Computed values

Task: estimate the r2SCAN+rVV10+SOC result for an As-for-Te substitution in HfTaSe3Te (P3m1) (1 in 4).
Answer: mean density of states in a window of roughly ±0.4 eV centred on EF 0.340 states/eV per atom

Q: What does DFT-r2SCAN give for LaPtBN (P4/nmm)?
A: The mean density of states in a window of roughly ±0.4 eV centred on EF is 0.287 states/eV per atom.

Q: What does DFT-r2SCAN give for a Ta-for-Y substitution (11-fold site) in Y6NiSb2 (P-62m) (1 in 18)?
A: The mean density of states in a window of roughly ±0.4 eV centred on EF is 0.685 states/eV per atom, the spin polarization near the Fermi level is 16.34 % and the largest on-site spin moment is 0.862 Bohr magnetons.

Q: What does DFT (LDA) give for Cs substituting for Ba in Ba2IrGaN (P4/mmm) (1 in 12)?
A: The mean density of states in a window of roughly ±0.4 eV centred on EF is 0.592 states/eV per atom.

Q: What does DFT-r2SCAN give for a neutral Ti monovacancy in HfTiMoNi (P4mm) (32-atom cell)?
A: The mean density of states in a window of roughly ±0.4 eV centred on EF is 0.850 states/eV per atom.

As measured, MgV2O4 (tetragonally distorted spinel, I-4m2) has an ordered moment of 0.47 μB (for V, neutron diffraction).
Q: What does DFT-r2SCAN give for MgV2O4 (P3m1)?
A: The mean density of states in a window of roughly ±0.4 eV centred on EF is 0.382 states/eV per atom, the spin polarization near the Fermi level is 99.84 % and the largest on-site spin moment is 1.710 Bohr magnetons.

Q: What does DFT-HSE06 give for a neutral Hf-on-Zr antisite (site 2 of 3) in HfZrCN (P3m1) (36-atom cell)?
A: The mean density of states in a window of roughly ±0.4 eV centred on EF is 0.187 states/eV per atom.

Q: What does HSE12 give for ZrTi2N3 (P-3m1)?
A: The mean density of states in a window of roughly ±0.4 eV centred on EF is 0.285 states/eV per atom.

Task: estimate the DFT-HSE06 result for a Cu-for-Ti substitution (15-fold site) in Ti5Si3 (pentatitanium trisilicide) (P6_3/mcm) (1 in 20).
Answer: mean density of states in a window of roughly ±0.4 eV centred on EF 0.411 states/eV per atom

Q: What does DFT-HSE06 give for a Pd-for-Ni substitution in ZrNi4In (F-43m) (1 in 16)?
A: The mean density of states in a window of roughly ±0.4 eV centred on EF is 0.584 states/eV per atom.

Task: estimate the r2SCAN+rVV10 result for a neutral Mo-on-Te antisite (site 1 of 4) in TiMo3Te8 (Cm) (24-atom cell).
Answer: mean density of states in a window of roughly ±0.4 eV centred on EF 0.295 states/eV per atom

Task: estimate the r2SCAN+SOC result for a Ti-for-Zr substitution in Zr2PdSb3 (P-4m2) (25% Ti).
Answer: mean density of states in a window of roughly ±0.4 eV centred on EF 0.533 states/eV per atom

Task: estimate the v2-sregTM result for Ag substituting for Pd in A15 V3Pd (Pm-3n) (1 in 8).
Answer: mean density of states in a window of roughly ±0.4 eV centred on EF 1.328 states/eV per atom

Task: estimate the DFT-PBEsol result for Sr3Au4Cu2 (C2/m).
Answer: mean density of states in a window of roughly ±0.4 eV centred on EF 0.389 states/eV per atom

Q: What does SCAN give for a neutral B self-interstitial in AlB2-type hafnium diboride (P6/mmm) (24-atom cell)?
A: The mean density of states in a window of roughly ±0.4 eV centred on EF is 0.138 states/eV per atom.

Q: What does vdW-DF-cx give for Ti2RhPtCu2Al2 (P-4m2)?
A: The mean density of states in a window of roughly ±0.4 eV centred on EF is 0.554 states/eV per atom.

Q: What does DFT-PBEsol give for a Se-for-O substitution (site 3 of 4) in Y5Ge2O12 (C2/m) (1 in 24)?
A: The mean density of states in a window of roughly ±0.4 eV centred on EF is 0.000 states/eV per atom.

Task: estimate the DFT-r2SCAN result for a Cd-for-Mg substitution in MgAg6Bi (P-6m2) (1 in 6).
Answer: mean density of states in a window of roughly ±0.4 eV centred on EF 0.306 states/eV per atom

Q: What does r2SCAN+SOC give for a Si-for-Ga substitution in Hf3GaN2 (P6_3/mmc) (25% Si)?
A: The mean density of states in a window of roughly ±0.4 eV centred on EF is 0.307 states/eV per atom.

Task: estimate the MS-PBEl result for a neutral Co vacancy in CoTeS2 (R-3m) (28-atom cell).
Answer: mean density of states in a window of roughly ±0.4 eV centred on EF 0.332 states/eV per atom

Task: estimate the r2SCAN+rVV10 result for a neutral Ti self-interstitial in ScTi2VO6 (R3) (40-atom cell) (remark: doubtful).
Answer: mean density of states in a window of roughly ±0.4 eV centred on EF 0.291 states/eV per atom, spin polarization near the Fermi level -66.16 %, net magnetic moment of the simulation cell (spin only) 4.028 Bohr magnetons and largest on-site spin moment 2.036 Bohr magnetons

Q: What does OFR2 give for Sc4C2SbP (Amm2)?
A: The mean density of states in a window of roughly ±0.4 eV centred on EF is 0.251 states/eV per atom.

Q: What does DFT-PBEsol give for Co2In3AgCu4 (Amm2)?
A: The mean density of states in a window of roughly ±0.4 eV centred on EF is 0.785 states/eV per atom, the spin polarization near the Fermi level is -58.01 % and the largest on-site spin moment is 1.543 Bohr magnetons.

Q: What does DFT-PBEsol give for an Au-for-Zn substitution in TiCu4ZnAl2 (P4/mmm) (1 in 4)?
A: The mean density of states in a window of roughly ±0.4 eV centred on EF is 0.422 states/eV per atom.

Task: estimate the DFT-PBEsol result for Fe4CoNiSn6 (Immm).
Answer: mean density of states in a window of roughly ±0.4 eV centred on EF 0.769 states/eV per atom, spin polarization near the Fermi level -32.69 %, Hill-averaged shear modulus GH 70.74 GPa, VRH Young's modulus 180.6 GPa, highest Γ-point phonon frequency of the simulation cell 272.0 cm⁻¹ and largest on-site spin moment 1.393 Bohr magnetons

Q: What does mBEEF give for a Bi-for-Ge substitution in Sc4Rh7Ge6 (Im-3m) (16.7% Bi)?
A: The mean density of states in a window of roughly ±0.4 eV centred on EF is 0.378 states/eV per atom.

Task: estimate the WC result for Pt5NiCu6 (Immm).
Answer: mean density of states in a window of roughly ±0.4 eV centred on EF 1.216 states/eV per atom

Q: What does r2SCAN+SOC give for a Mg-for-In substitution (11-fold site) in CaPdIn5 (P4/mmm) (1 in 20) (remark: doubtful)?
A: The mean density of states in a window of roughly ±0.4 eV centred on EF is 0.310 states/eV per atom.

Task: estimate the DFT-PBEsol result for a neutral Mo monovacancy (next to 3 Se and 3 Te) in a sheet of ZrMo2Se4Te2 (27-atom cell).
Answer: mean density of states in a window of roughly ±0.4 eV centred on EF 0.458 states/eV per atom

Task: estimate the TASK result for Pt substituting for Ru (next to 4 Co, 4 Cu and 4 Ru) in Ru3Co2NiCu2 (C222) (1 in 12).
Answer: mean density of states in a window of roughly ±0.4 eV centred on EF 0.969 states/eV per atom, spin polarization near the Fermi level -26.91 %, net magnetic moment of the simulation cell (spin only) 28.68 Bohr magnetons and largest on-site spin moment 2.072 Bohr magnetons

Task: estimate the optB88-vdW result for a neutral Ga monovacancy (next to 1 N) in InGa2N2As (P3m1) (24-atom cell).
Answer: mean density of states in a window of roughly ±0.4 eV centred on EF 0.192 states/eV per atom

Task: estimate the DFT-HSE06 result for TiTa4NbGe3 (R3).
Answer: mean density of states in a window of roughly ±0.4 eV centred on EF 0.379 states/eV per atom